First-principles data

SnGeBi2Te5 (space group R3m, No. 160), +1.6% [1-100] uniaxial strain; r2SCAN+rVV10; unit cell dimension a 4.371 angstrom; c 54.65 angstrom; ρ 6.940 g/cm^3; avg. NN distance rNN 3.004 angstrom; shortest center-to-vertex distance in the Sn coordination polyhedron 2.964 angstrom; d_max from Sn to its first coordination shell 2.982 angstrom
Ga4PAsSb2 (space group Pmm2, No. 25); HSE06 hybrid DFT; unit cell dimension a 4.141 angstrom; b 8.284 angstrom; c 5.858 angstrom; ρ 5.192 g/cm^3; avg. NN distance rNN 2.486 angstrom; shortest center-to-vertex distance in the As coordination polyhedron 2.492 angstrom
Ga2NAs (space group P3m1), +0.5% biaxial strain in the (0001) plane; r2SCAN meta-GGA; unit cell dimension a 3.602 angstrom; c 5.986 angstrom; ρ 5.638 g/cm^3; avg. NN distance rNN 2.095 angstrom; shortest center-to-vertex distance in the As coordination polyhedron 2.338 angstrom; d_max from As to its first coordination shell 2.451 angstrom
B4PAsSb2 (space group Amm2, No. 38), ε_biax = -1.5% in the (010) plane; r2SCAN meta-GGA; unit cell dimension a 3.446 angstrom; b 7.030 angstrom; c 9.830 angstrom; ρ 5.476 g/cm^3; avg. NN distance rNN 2.072 angstrom; shortest center-to-vertex distance in the Sb coordination polyhedron 2.196 angstrom
magnesium gallium sulfide Mg2Ga2S5 (space group P-3m1, No. 164); HSE06+D3; unit cell dimension a 3.687 angstrom; c 15.31 angstrom; ρ 3.208 g/cm^3; avg. NN distance rNN 2.337 angstrom
InAl2GaAsBi3 (space group Pm, No. 6); r2SCAN meta-GGA; unit cell dimension a 7.702 angstrom; b 4.430 angstrom; c 7.728 angstrom; ρ 6.278 g/cm^3; avg. NN distance rNN 2.639 angstrom; β angle of the conventional unit cell 109.4 °
YbCo2 intermetallic (space group I41/amd, No. 141); DFT (PBEsol) (remark: doubtful); unit cell dimension a 4.952 angstrom; c 7.011 angstrom; avg. NN distance rNN 2.619 angstrom; average distance between Yb and its 16 nearest neighbours 2.937 angstrom
Rh2In3 intermetallic (space group P-3m1, No. 164), under 4 GPa pressure; r2SCAN meta-GGA; unit cell dimension a 4.442 angstrom; c 5.449 angstrom; ρ 9.815 g/cm^3; avg. NN distance rNN 2.696 angstrom; shortest center-to-vertex distance in the Rh coordination polyhedron 2.693 angstrom; d_max from Rh to its first coordination shell 3.045 angstrom
Sr3V2O8 (space group R-3m); r2SCAN meta-GGA; unit cell dimension a 5.609 angstrom; c 20.12 angstrom; ρ 4.478 g/cm^3; avg. NN distance rNN 1.883 angstrom; shortest center-to-vertex distance in the V coordination polyhedron 1.692 angstrom; d_max from V to its first coordination shell 1.712 angstrom; vs measured: a = 5.621, c = 20.1 Å (powder X-ray diffraction)
AgZn2Ga intermetallic (space group R3m, No. 160); r2SCAN meta-GGA; unit cell dimension a 2.919 angstrom; c 25.75 angstrom; ρ 8.084 g/cm^3; avg. NN distance rNN 2.724 angstrom
Lu4S4TeSe (space group C2/m, No. 12); HSE06 hybrid DFT; unit cell dimension a 6.636 angstrom; b 12.85 angstrom; c 6.636 angstrom; ρ 6.293 g/cm^3; avg. NN distance rNN 2.706 angstrom; β angle of the conventional unit cell 105.2 °
Zn5Se4Te (space group Imm2); DFT (PBEsol); unit cell dimension a 4.049 angstrom; b 20.24 angstrom; c 5.709 angstrom; ρ 5.469 g/cm^3; avg. NN distance rNN 2.455 angstrom; average distance between Se and its 4 nearest neighbours 2.450 angstrom